Computed values

Crystal	Symmetry	experiment	Theory	Remark	Result
rock-salt yttrium monosulphide	-	C44 = 30 GPa	revTPSS	-	elastic constant C33 250 GPa; elastic constant C44 22.8 GPa; elastic constant C66 22.8 GPa
rock-salt EuSe	Fm-3m	formation enthalpy = -392.5 kJ/mol	optB88-vdW	-	energy of formation -2.14 eV per atom
rutile magnesium difluoride	-	refractive index = 1.39 (at 633 nm), size of the birefringence = 0.012 (single crystal, green light, optically positive)	r²SCANh	of the electrons alone, at long wavelengths	refractive index 1.39; birefringence 0.0121
TiAu2	I4/mmm	volume = 16.74 Å³/atom (diffraction)	DFT-LDA	-	volume 16.0 Å³ per atom
rock-salt ytterbium(II) sulfide	-	bulk modulus = 72 GPa (powder, high-pressure X-ray diffraction)	DFT (PBE)	-	bulk modulus 61 GPa
half-Heusler HfPdSn	F-43m	-	LAK	-	calculated least direct gap 1.66 eV
Cs2CrO4 (dicesium chromate)	Pnma	volume = 20.71 Å³/atom (diffraction)	r²SCAN+rVV10	-	volume 20.6 Å³ per atom
orthorhombic elemental iodine	-	Debye temperature = 106 K (measured at about half the Debye temperature)	PBE+D3	-	longitudinal speed of sound 2.28 km/s; transverse speed of sound 1.37 km/s; Debye temperature 117 K
Tm2CdS4 thiospinel	-	-	HSE06+D3	-	volume 23.7 Å³ per atom
rock-salt strontium monoselenide	-	zone-centre TO phonon = 141 cm⁻¹	r²SCAN+D3	-	TO phonon at Γ 140 cm⁻¹
Ca2CuO3	Immm	-	HSE06+D3	-	bulk modulus 133 GPa
ilmenite nickel titanium trioxide	R-3	-	r²SCAN+U	with HSE06's ε∞	highest phonon at Γ with LO-TO splitting 788 cm⁻¹
β-dimolybdenum nitride	-	-	AM05	-	elastic constant C33 423 GPa; elastic constant C44 73.4 GPa; elastic constant C66 161 GPa
YGa	Cmcm	a = 4.302, b = 10.86, c = 4.073 Å (diffraction, on the paper's own axes)	vdW-DF2	-	lattice constant a 4.446 Å; lattice constant b 11.075 Å; lattice constant c 4.145 Å
Cr2SiO4 (chromous orthosilicate)	Fddd	-	revTPSS	in its own antiferromagnetic order	net moment 0.00 μB per atom
β-plumbic oxide	-	a = 4.946, c = 3.379 Å (rutile)	DFT (PBEsol)	-	lattice constant a 4.998 Å; lattice constant c 3.409 Å
Tl2SeO4 (thallous selenate)	Pnma	volume = 18.84 Å³/atom (291 K, diffraction)	r2SCAN meta-GGA	-	volume 18.9 Å³ per atom
α-anhydrous sodium tetraborate	-	volume = 10.13 Å³/atom (diffraction)	PBE+D3	-	volume 11.3 Å³ per atom
Y5Sn3	P63/mcm	formation enthalpy = -0.7545 eV/atom (calorimetry)	PET-OMat (a learned potential that was trained on PBE), at its own relaxed structure and not DFT's	-	energy of formation -0.79 eV per atom
sphene (calcium titanosilicate)	C2/c	volume = 11.45 Å³/atom (diffraction)	r²SCAN0	-	volume 11.3 Å³ per atom
NbIr	P4/mmm	-	BEEF-vdW	-	energy of formation -0.53 eV per atom
tetragonal spinel lithium zinc niobate	-	a = 6.082, c = 8.403 Å (spinel)	revPBE	-	lattice constant a 6.187 Å; lattice constant c 8.544 Å
layered LiVO2	-	-	HSEsol	-	calculated band gap 2.14 eV
cubic lanthanum sesquioxide	Ia-3	volume = 18.62 Å³/atom (diffraction)	MACE-MPA-0 (a learned potential that was trained on PBE), at its own relaxed structure and not DFT's	-	volume 18.5 Å³ per atom